1. SrFeCr2O8 (space group C2/m): r2SCAN+U mean atomic volume 14.6 A^3/atom
2. CaMg2CrN4 (space group Pmn21): r2SCAN mean atomic volume 13.0 A^3/atom
3. Mg3ScS4 (space group I4/mmm): r2SCAN mean atomic volume 17.8 A^3/atom
4. Cs2Sr(CO3)2 (space group R-3m): r2SCAN mean atomic volume 17.4 A^3/atom
5. CrCoRuGe (space group F-43m): r2SCAN mean atomic volume 12.5 A^3/atom
6. La2Cu3Sn6 (space group I4mm): r2SCAN mean atomic volume 24.0 A^3/atom
7. K6HgBr8 (space group R-3): r2SCAN+rVV10 mean atomic volume 33.3 A^3/atom
8. Fe4Ni15Rh (space group P4/mmm): r2SCAN mean atomic volume 11.0 A^3/atom
9. Cr4Mn5Al (space group P4/mmm): r2SCAN mean atomic volume 14.2 A^3/atom
10. La2YAuTe5 (space group Cmc21): r2SCAN+rVV10 mean atomic volume 30.8 A^3/atom
11. Ba2NiBr6 (space group P21/c): r2SCAN+U+rVV10 mean atomic volume 30.8 A^3/atom
12. ScTaIr2Sb2 (space group Pmn21): r2SCAN mean atomic volume 20.3 A^3/atom
13. Rb2SrCeBr8 (space group P2/m): r2SCAN+rVV10 mean atomic volume 39.8 A^3/atom
14. SrPuGe (space group P4/nmm): r2SCAN mean atomic volume 29.4 A^3/atom
15. CaCd2ZnO4 (space group P2/m): r2SCAN mean atomic volume 12.4 A^3/atom
16. LaSnSb2 (space group P4/nmm): r2SCAN+rVV10 mean atomic volume 29.4 A^3/atom
17. Al2Ge2O7 (space group C2/m): r2SCAN mean atomic volume 10.7 A^3/atom [observed: Al2Ge2O7 (C2/c): volume = 11.39 Å³/atom (diffraction)]
18. Ce2NpPuP4 (space group P2/m): r2SCAN mean atomic volume 24.8 A^3/atom
19. Mg3Al4 (space group R-3m): r2SCAN mean atomic volume 19.3 A^3/atom
20. C10H24Cl3CuN (space group P-1): r2SCAN+rVV10 mean atomic volume 9.1 A^3/atom
21. UNi2SiC (space group Cmcm): r2SCAN mean atomic volume 13.1 A^3/atom
22. RbLaSiTe4 (space group P21/m): r2SCAN+rVV10 mean atomic volume 36.6 A^3/atom
23. Cr3Ge (space group Pm-3n): r2SCAN mean atomic volume 12.8 A^3/atom
24. CdAlSbSe (space group R3m): r2SCAN+rVV10 mean atomic volume 28.6 A^3/atom
25. Y2Nb4Al3N3 (space group C2/c): r2SCAN mean atomic volume 15.6 A^3/atom
26. Pd2VO6 (space group P42/mnm): r2SCAN mean atomic volume 10.3 A^3/atom
27. FeNb2O6 (space group P21/c): r2SCAN+U mean atomic volume 12.3 A^3/atom [observed: FeNb2O6 (Pbcn): volume = 11.43 Å³/atom (diffraction)]
28. C11H20N2O2 (space group Pc): r2SCAN+rVV10 mean atomic volume 8.4 A^3/atom
29. Ca11AlSb9 (space group Iba2): r2SCAN+rVV10 mean atomic volume 29.2 A^3/atom
30. Hf2N (space group I41/amd): r2SCAN mean atomic volume 15.5 A^3/atom
31. Te (space group Pm-3m): r2SCAN+rVV10 mean atomic volume 31.9 A^3/atom [observed: Te (P3221): volume = 33.77 Å³/atom (diffraction)]
32. Sr2CuRhO6 (space group I4/m): r2SCAN mean atomic volume 12.0 A^3/atom